We ran r2SCAN+D4 on clinocervantite (antimony(III,V) oxide) and found that its volume is 13 A^3/atom. Measurements on it find a volume of 12.66 Å³/atom (diffraction).